Computed values

## K2PdS2 in Immm
DFT (PBEsol) results
lattice constant a: 3.602 Å
lattice constant b: 6.993 Å
lattice constant c: 9.304 Å
density: 3.525 g/cm³
mean distance to the nearest neighbour: 2.700 Å

## hexagonal MnCoGe in P63/mmc
DFT (r2SCAN) results
lattice constant a: 4.068 Å
lattice constant c: 5.324 Å
density: 8.115 g/cm³
mean distance to the nearest neighbour: 2.453 Å
shortest distance from Ge to its first shell of neighbours: 2.349 Å
longest distance from Ge to its first shell of neighbours: 2.700 Å
measured: a = 4.067, c = 5.284 Å (neutron diffraction)